Simulation summary

## rock-salt InTe
PBE0 results
remark: the same as its TO mode, since it is a metal in this method
LO phonon frequency at Γ: 79.5 cm⁻¹

## cubic AlAs
HSE06+D3 results
theoretical direct gap Eg^dir: 3.16 eV
experimental value: smallest direct gap 3.03 eV (zincblende, 300 K, excitonic gap, photoluminescence)

## Nb5Ge3 (space group I4/mcm)
revPBE results
net magnetization: 0.00 μB per atom

## K₂Si₄O₉ wadeite
vdW-DF2 results
cell volume per atom: 12.7 Å³ per atom
experimental value: volume 12.00 Å³/atom (diffraction)

## α′-Ga₂S₃ (space group Cc)
PBE0 results
top Γ-point phonon frequency ν_max with the long-range dipole-dipole (LO-TO) correction: 439 cm⁻¹
experimental value: Ga2S3 (γ, F-43m): zone-centre LO phonon 360 cm⁻¹ (298 K, infrared reflectivity)

## Ni₃S₂ (space group R32)
vdW-DF3-opt2 results
formation energy per atom: -0.43 eV atom⁻¹
experimental value: formation enthalpy -216.3 kJ/mol (hexagonal, 298 K)

## alpha-spodumene (LiAlSi₂O₆)
vdW-DF3-opt2 results
a-axis lattice constant: 9.548 angstrom
b: 8.400 angstrom
c-axis lattice parameter: 5.244 angstrom
lattice angle β: 110.45 °
experimental value: a = 9.466, b = 8.394, c = 5.22 Å (295 K, synchrotron powder XRD, on the paper's own axes)

## cubic InP (space group F-43m), using the r2SCAN-rVV10 relaxed structure
G0W0 and the Wannier-Mott model, for the lowest exciton, which may be dark or indirect results
remark: with the binding by the Wannier–Mott model
theoretical optical bandgap: 1.44 eV
experimental value: band gap 1.29 eV (298 K)

## D024 TiPd₃
revTPSS results
a-axis lattice constant: 5.475 angstrom
c-axis lattice parameter: 8.945 angstrom
experimental value: a = 5.489, c = 8.964 Å (DO24)

## BiPS4 (space group Ibca)
HSEsol results
formation energy per atom: -0.35 eV atom⁻¹

## CeRu4P12 (space group Im-3), on the r2SCAN structure
B3LYP results
theoretical electronic band gap: 0.63 eV
experimental value: band gap 0.08 eV (filled skutterudite, NMR)

## marcasite-type OsP₂, r²SCAN-relaxed geometry
an optimally tuned hybrid with spin-orbit coupling results
theoretical direct gap Eg^dir: 1.27 eV

## Bi₇O₅F₁₁ (space group C2)
r²SCAN0 results
remark: it relaxed far from the starting structure
theoretical direct gap Eg^dir: 6.49 eV
experimental value: band gap 4.05 eV (UV-vis diffuse reflectance)

## antifluorite Na₂Te
rVV10 results
cell volume per atom: 32.4 Å³ per atom
experimental value: volume 32.42 Å³/atom (diffraction)

## perovskite EuMnO₃
AM05 results
a-axis lattice constant: 5.374 angstrom
b: 7.564 angstrom
c-axis lattice parameter: 5.346 angstrom
experimental value: a = 5.866, b = 7.448, c = 5.34 Å (diffraction, on the paper's own axes)

## rock-salt LaSe
HSE06 hybrid DFT results
a-axis lattice constant: 6.076 angstrom
experimental value: a = 6.063 Å (X-ray diffraction)